rVV10 predicts that C₇H₃F₂N in P2₁/m has an effective mass of electrons of 2.29 m_e.
HSE06 gives InAl₃P₂SbAs in Cm ((100) biaxial strain, ε = +1%) an effective mass of electrons of 0.16 m_e.
LDA predicts that NiNb₂Se₆ in C2/m (remark: doubtful: it includes the strain energy of another functional's geometry) has a formation energy from the elements of -0.7 eV atom⁻¹.
MS-B86bl predicts that Hf₁₀Al₆N in P3̄1m (at the lattice parameters of Hf₁₀Ga₆N) has a calculated band-gap energy of 0.0 eV.
PET-OMAD-S (machine-learned potential) gives ordered Ge₁.₂₅Si₁.₇₅C in Pm (under 10 GPa) a mean atomic volume of 14 A^3/atom.
As measured, CrFeRhGe (alloy, Fm-3m) has a saturation moment per atom of 0.725 μB (3 K, saturation magnetisation from M-H curve). mBEEF predicts that CrFeRhGe in F-43m has a magnetization M of 0.8 Bohr magnetons per atom.
LDA gives a 2D slab of ordered In₀.₇₅Ga₀.₂₅Te (+1.5% uniaxial strain along the shortest lattice vector) a calculated lowest direct band-gap energy E_dir of 1.175 eV.
PET-MAD-S 1.6 (machine-learned potential) predicts that Rh₄Zn₃As in I4/mmm has a mean atomic volume of 13 A^3/atom.
SevenNet-0 (machine-learned potential) predicts that Li₂YbYF₈ in I4̄ has a stiffness matrix element C44 of 27.54 GPa, a polycrystalline Poisson's ratio ν (Hill average) of 0.355, an aggregate compressional wave velocity V_P of 4.800 km/s, a transverse elastic wave velocity in the polycrystal of 2.276 km/s and a Debye temperature (elastic) of 330.3 K.
PBEsol gives SrMg₂Zn₂ in I4/mmm an a of 4.417 Å, a c-axis lattice parameter of 12.02 Å, a crystal density of 3.781 g/cc and an average nearest-neighbor distance of 2.804 Å.
r2SCAN gives Ta₃Cu₅ in P4/mmm a density of electronic states g(E) within roughly 0.2 eV on either side of the Fermi level of 0.787 states/eV per atom.
r2SCAN gives La₄Ru₃Cu in Pmm2 a mean atomic volume of 24 A^3/atom.
r2SCAN predicts that Co₃AgSn₃ in Cm has a magnetization M of 0.5 Bohr magnetons per atom.
LDA gives TaTiRu₁₀ in Pmmm (remark: doubtful: it includes the strain energy of another functional's geometry) a formation energy from the elements of -0.1 eV atom⁻¹.
PBEsol gives Y₂Ag in P6̄2m a calculated band-gap energy of 0.0 eV.
PBEsol gives Ta₄CoFe₃ in I4/mmm a magnetization M of 0.5 Bohr magnetons per atom.
HSE06 gives GaVSe₄ in Pnc2 a formation energy from the elements of -0.4 eV atom⁻¹.
HSE06 gives La₂Cu₂AlInGa₄ in Pmm2 ((100) biaxial strain, ε = -1.5%) a density of electronic states g(E) within roughly 0.2 eV on either side of the Fermi level of 0.226 states/eV per atom, an E(ε) − E(0) of 5.056 meV per atom and an avg. in-plane stress (+ = tension) of -2.684 GPa.
WC gives Ta₂CrFeRu₂ in C2/m (uniaxially strained by +4.5% along [100]) (remark: doubtful) a magnetization M of 0.2 Bohr magnetons per atom.
r2SCAN gives GdCoGe3 in Pmn21 a calculated band-gap energy of 0.0 eV.
As measured, unstrained MgSiO3 (enstatite, Pbca) has a band gap of 8.8 eV (300 K, normal-incidence specular reflectance). HSE06 predicts that ilmenite-type MgSiO₃ (uniaxial strain ∥ [11̄00]: -4.5%, transverse dimensions constant) has a calculated band-gap energy of 8.7 eV.
r2SCAN+rVV10 gives HfTiSe₂Te₂ in C2/m (remark: doubtful: it includes the strain energy of another functional's geometry) a formation energy from the elements of -1.2 eV atom⁻¹.
TPSSh predicts that AgCN in R3m ((112̄0) biaxial strain, ε = -0.5%) has a calculated band-gap energy of 4.2 eV.
r2SCAN+rVV10+SOC gives C2HBr5 in Pnma (at 1.5 GPa) a m_h* (harmonic average over directions) of 2.169 m_e.